| formula | space group | case | functional | remark | result | expt. |
|---|---|---|---|---|---|---|
| FeCoNi₂ | Fm3̄m, cubic | - | MACE-MPA-0 (machine-learned potential) | - | formation energy per atom 0.09 eV atom⁻¹ | - |
| MoPt | P-3m1 | on the lattice of MoRu | WC | - | density of states N(E) averaged over approximately E_F ± 0.2 eV 1.110 states/eV per atom | - |
| ZrNb₅CN₅ | P4mm, tetragonal | +1.6% uniaxial strain along [001] | MACE-MPA-0 (machine-learned potential) | - | elastic strain energy 2.775 meV per atom; uniaxial normal stress (compression negative) 4.740 GPa | - |
| HfTiN2 | P-6m2 | - | DFT-LDA | - | density of states N(E) averaged over approximately E_F ± 0.2 eV 0.264 states/eV per atom | - |
| SnTe₂ | - | two-dimensional (2D) nanosheet | DFT (PBE) | without LO-TO splitting | highest phonon wavenumber at q = 0 (without LO–TO splitting) 173 cm⁻¹ | - |
| PbMg₅S₃Se₃ | Cm, monoclinic | - | DFT (PBEsol) | doubtful | m_h* (harmonic average over directions) 1.136 m₀ | - |
| w-BN | - | +3% uniaxial strain along [0001] | PBE0+D4 | - | calculated E_g^dir 9.886 eV | BN (hexagonal layered, P63/mmc): smallest direct gap = 6.36 eV (film, 300 K, photocurrent excitation spectroscopy) |
| Ti2CoCu | P4/mmm | - | PET-OMat-S (machine-learned potential) | - | K_0 141 GPa | - |
| In2GaYN4 | P3m1 | - | PET-MAD-S 1.6 (machine-learned potential) | - | average volume per atom 15.2 Å³/atom | - |
| TiReS₄ | P6̄m2, hexagonal | at 4 GPa | rev-vdW-DF2 | - | (V − V_0)/V_0 -6.659 % | - |
| 6H-SiC | P6₃mc, hexagonal | started as P63mc (form 1) | GW (G₀W₀@PBE) | - | calculated E_g^dir 4.059 eV | SiC (3C, F-43m): smallest direct gap = 6.0 eV (298 K) |
| Na2MgCd | P63/mmc | +4.5% uniaxial strain along [1-100], other dimensions held | DFT (PBE) | - | calculated VBM–CBM gap 0.00 eV | - |
| GaB3P4 | P-43m | P-42m order | DFT (PBEsol) | - | ΔE relative to the P4̄3m configuration 0.000 meV per atom | - |
| rhombohedral BiAlO3 | R3c | -1% biaxial strain in the (0001) plane | DFT (PBEsol) | - | elastic strain energy 2.990 meV per atom; average in-plane stress (tensile positive) -4.149 GPa | - |
| Ca₂Ni₂ZnPb₆ | Cmcm, orthorhombic | - | DFT (PBE) | - | lattice constant a 6.567 Å; lattice constant b 26.98 Å; c lattice constant 6.570 Å | - |
| Pb₂TiSnO₆ | Pmm2, orthorhombic | - | DFT (PBE) | - | conduction-band effective mass 0.61 m₀ | - |
| GeSi₃ | Cm, monoclinic | +2% uniaxial strain along [001], other dimensions held | DFT (PBE) | - | calculated E_g^dir 0.407 eV | - |
| Nb₃MoS₈ | P6̄m2, hexagonal | - | PBE+D3(BJ) | doubtful | density of states N(E) averaged over approximately E_F ± 0.4 eV 0.526 states/eV per atom | - |
| GaAl₂N₃ | C222, orthorhombic | +2% biaxial strain in the (100) plane | DFT (PBEsol) | - | average volume per atom 10.9 Å³/atom | - |
| Mg₄Ir₁₀CoNiB₄ | P4/m, tetragonal | -3.6% biaxial strain in the (001) plane | DFT (PBE) | - | magnetization M 0.08 μB/atom | - |
| Sb₂TiScO₆ | Pmm2, orthorhombic | - | RPBE | - | density of states N(E) averaged over approximately E_F ± 0.2 eV 0.248 states/eV per atom; spin polarization P close to the Fermi level 63.93 %; maximum spin magnetic moment on a single atom 0.366 μ_B | - |
| GaAl₂Br₉ | P3̄m1, trigonal | - | DFT (PBE) | - | average volume per atom 33.7 Å³/atom | - |
| Mg4GeBr4 | P-43m | - | DFT (PBE) | - | average volume per atom 31.1 Å³/atom | - |
| Sn₂SiGe₃ | P3m1, trigonal | +0.75% biaxial strain in the (0001) plane | r2SCAN meta-GGA | - | average volume per atom 26.6 Å³/atom | - |